ErIrGe2 (Immm): theory against experiment

### Volume
| source | value | notes |
|---|---|---|
| r2SCAN | 18.61 Å³/atom | calculated |
| expt. | 18.43 Å³/atom | diffraction |